Simulation summary

We ran PBEsol on AlInSb2 [P3m1, No. 156] (+1% biaxial strain in the (0001) plane) and found that its lattice parameter along the a axis is 4.514 Å, its lattice constant c is 7.326 Å, its mass per unit volume is 4.948 g/cc, its average distance from each atom to its closest neighbor is 2.720 Å, its shortest Sb nearest-neighbour distance is 2.678 Å and its longest center-to-vertex distance in the Sb coordination polyhedron is 2.827 Å.
We ran PBEsol on HfTiO4 [Pmn21] and found that its lattice parameter along the a axis is 3.882 Å, its unit cell dimension b is 6.208 Å, its lattice constant c is 9.223 Å, its mass per unit volume is 4.338 g/cc and its average distance from each atom to its closest neighbor is 1.883 Å. As measured, HfTiO4 (Pbcn) has a density of 7.21 g/cm³.
We ran PBEsol on GeSi3 [Imm2, No. 44] and found that its lattice parameter along the a axis is 3.874 Å, its unit cell dimension b is 12.79 Å, its lattice constant c is 6.701 Å, its mass per unit volume is 3.140 g/cc, its average distance from each atom to its closest neighbor is 2.366 Å and its shortest Ge nearest-neighbour distance is 2.388 Å.
When Ta3S4 [C2/m] (-2% uniaxial strain along [100]) is calculated with PBE, the lattice parameter along the a axis is 13.31 Å, the unit cell dimension b is 3.259 Å, the lattice constant c is 6.111 Å, the mass per unit volume is 9.168 g/cc, the average distance from each atom to its closest neighbor is 2.477 Å and the shortest Ta nearest-neighbour distance is 2.457 Å.
When Cd2CaP2 [P-3m1, No. 164] (at 3 GPa) is calculated with PBEsol, the lattice parameter along the a axis is 4.201 Å, the lattice constant c is 6.797 Å, the mass per unit volume is 5.224 g/cc, the average distance from each atom to its closest neighbor is 2.640 Å, the shortest Cd nearest-neighbour distance is 2.574 Å and the longest center-to-vertex distance in the Cd coordination polyhedron is 3.070 Å. When Cd2CaP2 (CaAl2Si2 type, P-3m1) at ambient pressure is measured, a = 4.277, c = 7.031 Å (X-ray diffraction) and the density is 4.87 g/cm³ (X-ray density, X-ray diffraction).
We ran PBE+D3(BJ) on PtVTe4 [P2/m, No. 10] (+1% biaxial strain in the (001) plane) and found that its lattice parameter along the a axis is 5.681 Å, its unit cell dimension b is 3.868 Å, its lattice constant c is 6.768 Å, its mass per unit volume is 8.447 g/cc, its average distance from each atom to its closest neighbor is 2.694 Å and its shortest V nearest-neighbour distance is 2.685 Å.
When SnGe3SSe3 [Pm, No. 6] (-1.5% uniaxial strain along [001]) is calculated with rev-vdW-DF2, the lattice parameter along the a axis is 4.459 Å, the unit cell dimension b is 3.900 Å, the lattice constant c is 10.84 Å, the mass per unit volume is 5.333 g/cc, the average distance from each atom to its closest neighbor is 2.558 Å and the shortest Se nearest-neighbour distance is 2.573 Å.
When ReTiSe4 [P-6m2, No. 187] is calculated with PBE+D3(BJ), the lattice parameter along the a axis is 3.395 Å, the lattice constant c is 12.17 Å, the mass per unit volume is 7.521 g/cc and the average distance from each atom to its closest neighbor is 2.534 Å.
When Mg2AuAg [Fm-3m] is calculated with LDA, the lattice parameter along the a axis is 6.444 Å, the mass per unit volume is 8.774 g/cc and the average distance from each atom to its closest neighbor is 2.790 Å.
We ran r2SCAN on SnGeTi2O8 [P3] (at 1.5 GPa) and found that its lattice parameter along the a axis is 5.408 Å, its lattice constant c is 9.744 Å, its mass per unit volume is 2.793 g/cc, its average distance from each atom to its closest neighbor is 1.781 Å, its shortest O nearest-neighbour distance is 1.717 Å and its longest center-to-vertex distance in the O coordination polyhedron is 1.935 Å.
When ZrMo2O8 (zirconium(IV) molybdate) [P-3m1, No. 164] (-1.5% biaxial strain in the (0001) plane) is calculated with PBE+D3(BJ), the lattice parameter along the a axis is 5.835 Å, the lattice constant c is 6.079 Å, the mass per unit volume is 3.809 g/cc, the average distance from each atom to its closest neighbor is 1.789 Å, the shortest Zr nearest-neighbour distance is 2.075 Å and the longest center-to-vertex distance in the Zr coordination polyhedron is 2.075 Å. Experimentally, unstrained ZrMo2O8 (monoclinic, C2/c) has a density of 4.771 g/cm³ (powder, X-ray density, X-ray diffraction).
When In8WSSe6 [P3m1] (at 1 GPa) is calculated with r2SCAN+rVV10, the lattice parameter along the a axis is 3.941 Å, the lattice constant c is 32.34 Å, the mass per unit volume is 6.139 g/cc, the average distance from each atom to its closest neighbor is 2.610 Å, the shortest Se nearest-neighbour distance is 2.455 Å and the longest center-to-vertex distance in the Se coordination polyhedron is 2.628 Å.
When K3B2Nb3O12 [P31m, No. 157] (+0.8% biaxial strain in the (0001) plane) is calculated with PBEsol, the lattice parameter along the a axis is 8.875 Å, the lattice constant c is 3.894 Å, the mass per unit volume is 3.812 g/cc, the average distance from each atom to its closest neighbor is 1.829 Å, the shortest K nearest-neighbour distance is 2.794 Å and the longest center-to-vertex distance in the K coordination polyhedron is 3.350 Å. Measurements on unstrained K3B2Nb3O12 (P31m) find a = 8.753, c = 3.966 Å (diffraction).
We ran PBEsol on Fe2LaBaO6 [Fm-3m, No. 225] (spins ferromagnetic) and found that its lattice parameter along the a axis is 7.731 Å, its mass per unit volume is 6.956 g/cc and its average distance from each atom to its closest neighbor is 2.093 Å.
When MgZn4O5 [I-4m2] (-1.5% uniaxial strain along [001]) is calculated with r2SCAN, the lattice parameter along the a axis is 3.249 Å, the lattice constant c is 22.40 Å, the mass per unit volume is 5.139 g/cc, the average distance from each atom to its closest neighbor is 1.971 Å, the shortest O nearest-neighbour distance is 1.958 Å and the longest center-to-vertex distance in the O coordination polyhedron is 1.978 Å.
When GaAlO3 [R3c] (+0.8% biaxial strain in the (0001) plane) is calculated with PBE, the lattice parameter along the a axis is 4.976 Å, the lattice constant c is 13.28 Å, the mass per unit volume is 5.063 g/cc, the average distance from each atom to its closest neighbor is 1.910 Å, the shortest Ga nearest-neighbour distance is 1.946 Å and the longest center-to-vertex distance in the Ga coordination polyhedron is 2.126 Å.